First-principles data

Formula, Space group, Case, Functional, Remark, Calculated smallest direct gap [eV], experiment
ordered GaP0.875Sb0.125, Cm, "+4.5% uniaxial strain along [010], other dimensions held", HSE06@PBE, -, 0.881, -
SiO2, Ima2, -, HSE06@PBE, -, 7.718, "SiO2 (P42/mnm): optical gap 8.75 eV (single crystal, 290 K, optical absorption threshold)"
HfGeO4 (hafnium germanate), P-4m2, at 5 GPa, HSE06@PBE, -, 2.752, -
ordered Cd0.5Zn0.5Te, P-4m2, "+2.4% biaxial strain in the (110) plane, other dimensions held", PBE0@PBE, -, 2.139, -
MoTe2 (molybdenum ditelluride), -, "ultrathin sheet, -1.2% biaxial strain in its plane", DFT (LDA), -, 1.351, -
HfGeTa2O8, Pmm2, -, DFT-PBE, -, 1.363, -
BGa2InN4, Cm, at 10 GPa, HSE06@PBE, -, 2.448, -
PtS4Sn, C2/m, +1% biaxial strain in the (100) plane, PBE0@PBE, -, 2.546, -
CsCl-type cesium auride, -, -, PBEsol0, -, 2.592, -
HgZnSe2, R3m, -1% biaxial strain in the (0001) plane, SCAN, doubtful: the gap is so narrow that the bands may be crossed or inverted, 0.071, -
ordered CsCl0.5Br0.5, P4mm, -0.5% biaxial strain in the (001) plane, PBE0@PBE, -, 6.359, -
ordered CdS0.5Se0.5, P3m1, -, DFT-HSE06, -, 1.805, -
Föppl-structure lithium peroxide, -, "+1% uniaxial strain along [11-20], other dimensions held", HSE06@PBE, -, 4.440, "unstrained LiO (P63/mmc): optical gap 3.0 eV (powder, 295 K, UV/Vis diffuse reflectance)"
BiCl3 (bismuth trichloride), -, "ultrathin sheet, +2.4% biaxial strain in its plane", HSE06@PBE, -, 4.183, -
anatase hafnia, -, -, GW (G₀W₀@PBEsol), -, 6.666, "HfO2 (monoclinic, P21/c): smallest direct gap 5.61 eV (powder, 300 K, diffuse reflectance)"
Sc3AlN4, P-43m, +1.5% uniaxial strain along [110], GLLB-SC, -, 4.608, -